Ti$_2$MnPt$_2$CuIn$_2$ in P$\bar{4}$m2; HSE06 hybrid DFT; theoretical band gap 0.00 eV
MgIn$_2$SiSe$_6$ in R$\bar{3}$; vdW-DF3-opt1 (remark: doubtful: it includes the strain energy of another functional's geometry); formation energy -0.53 eV/atom
sodium mercury telluride NaHgTe in C2/m; r2SCAN meta-GGA; bulk modulus 12 GPa
hafnium zirconium nitride Hf$_2$Zr$_3$N$_4$ in P$\bar{3}$m1, +1.5% biaxial strain in the (0001) plane; r2SCAN meta-GGA (remark: doubtful); energy relative to the unstrained cell 7.629 meV/atom
TlGaSeTe in R3m; HSE06+D3(BJ); theoretical smallest direct gap 0.160 eV
As$_2$SSe$_2$ in C2/m; r2SCAN+D4; volume 23.8 Å³/atom
niobium telluride Nb$_5$Te$_4$ in I4/m; r2SCAN meta-GGA; lattice constant a 10.37 Å; lattice constant c 3.705 Å; density 8.126 g/cm³; mean distance to the nearest neighbour 2.806 Å; shortest distance from Nb to its first shell of neighbours 2.788 Å; longest distance from Nb to its first shell of neighbours 3.018 Å [measured: a = 10.231, c = 3.719 Å (diffraction)]
Co in Fm$\bar{3}$m; DFT-LDA; density of states within about 0.2 eV of the Fermi level 1.312 states/eV per atom; mean Fermi velocity 3.367 10⁵ m/s; spin polarisation near the Fermi level -48.45 %; largest spin moment on one atom 1.486 μB [measured: Co (cubic close-packed (fcc), nanocrystalline, Fm-3m): ordered moment 1.8 μB (film, 21.6 nm, for Co, 300 K, SQUID magnetometry)]
C4H6N4O3Se2 in P-1, -2.4% biaxial strain in the (100) plane; HISS; theoretical smallest direct gap 4.660 eV; hole mass (harmonic mean over directions) 4.515 m_e
lithium silver chromium oxide LiAgCrO$_4$ in I$\bar{4}$, +1.2% uniaxial strain along [001]; G0W0+BSE; binding energy of the lowest direct exciton 1.433 eV; energy of the lowest bright exciton 3.254 eV; onset of strong absorption (10 per μm) 3.335 eV; reflectance at 589 nm 10.17 %; refractive index at 589 nm 1.937
Sr$_3$Au$_6$Zn$_3$AlGa$_2$ in F222, -0.5% biaxial strain in the (010) plane; r2SCAN meta-GGA; density of states within about 0.4 eV of the Fermi level 0.432 states/eV per atom
Sc$_6$YInAl$_4$N$_{12}$ in Cm; DFT (PBEsol); volume 13.3 Å³/atom
potassium copper gold carbide K$_2$CuAuC$_4$ in P4/mmm; DFT-LDA; shear modulus (Hill average) 21.33 GPa; Young's modulus (Hill average) 56.05 GPa; elastic constant C11 39.48 GPa; elastic constant C12 26.97 GPa; elastic constant C13 4.18 GPa
RuCuAl2 in P4/mmm; BEEF-vdW; density of states within about 0.2 eV of the Fermi level 0.306 states/eV per atom; mean Fermi velocity 6.531 10⁵ m/s
yttrium rhodium telluride Y$_4$RhTe$_3$ in Cmmm; DFT (PBEsol); volume 27.3 Å³/atom
niobium carbide Nb$_2$C in P$\bar{3}$m1, +1.5% biaxial strain in the (10-10) plane; HSE06 hybrid DFT; density of states within about 0.2 eV of the Fermi level 0.213 states/eV per atom; mean Fermi velocity 3.804 10⁵ m/s; energy relative to the unstrained cell 7.334 meV/atom; mean in-plane stress, positive in tension 6.290 GPa
ordered HfSn$_{0.5}$Ge$_{0.5}$O$_4$ in Pmmm; WC (remark: doubtful: it includes the strain energy of another functional's geometry); formation energy -2.57 eV/atom
scandium silver sulfide Sc$_5$AgS$_8$ in F$\bar{4}$3m, +1% biaxial strain in the (111) plane; DFT (PBEsol); energy relative to the unstrained cell 1.370 meV/atom; mean in-plane stress, positive in tension 1.095 GPa
SiC in Pnnm; GFN1-xTB (tight binding); bulk modulus 201 GPa [measured: SiC (β, F-43m): bulk modulus 220 GPa]
Sc6SeTe8 in P3m1, +2% biaxial strain in the (0001) plane; r2SCAN+rVV10; strain normal to the (0001) plane -1.274 %
strontium titanium platinum oxide Sr$_2$TiPtO$_6$ in Fm$\bar{3}$m; HSE06 hybrid DFT; theoretical band gap 2.66 eV
AgCu$_3$ intermetallic in P4/nmm; PET-MAD-S 1.6 (machine-learned potential); volume 12.9 Å³/atom
Rb2NbBr2I4 in C2/m; vdW-DF-cx; volume 36.8 Å³/atom
ScAgCd$_2$ intermetallic in Fm$\bar{3}$m; DFT-LDA; density of states within about 0.2 eV of the Fermi level 0.446 states/eV per atom; mean Fermi velocity 5.639 10⁵ m/s; shear modulus (Hill average) 41.89 GPa; Young's modulus (Hill average) 111.8 GPa; elastic constant C11 131.1 GPa; elastic constant C12 103.1 GPa
Cd$_2$SiTe$_4$ in I$\bar{4}$2m; mBEEF; electron effective mass 0.18 m_e
CaTiSeO$_6$ in P$\bar{3}$1m; r2SCAN meta-GGA; density 3.839 g/cm³; mean distance to the nearest neighbour 1.951 Å; lattice constant a 5.080 Å; lattice constant c 10.18 Å
CuAgSbO$_3$ in Pc; r2SCAN meta-GGA; lowest optical phonon at the zone centre (negative if imaginary) 37.04 cm⁻¹; mean electronic relative permittivity 6.303; long-wavelength refractive index (mean over directions) 2.511
HfPd$_4$Sn$_3$ intermetallic in R$\bar{3}$m; LAK; density of states within about 0.2 eV of the Fermi level 0.423 states/eV per atom
ScSn2TaO6 in Fm-3m; SCAN+rVV10; volume 13.2 Å³/atom
Sc$_2$Ti$_2$WAl$_3$ intermetallic in I$\bar{4}$m2; PET-OMat-S (machine-learned potential); formation energy -0.28 eV/atom
barium titanium tin sulfide Ba$_2$TiSnS$_6$ in P4mm; DFT (PBEsol); density of states within about 0.2 eV of the Fermi level 0.247 states/eV per atom
zirconium zinc cadmium oxide Zr$_4$ZnCdO in P$\bar{1}$; DFT (PBEsol); volume 18.0 Å³/atom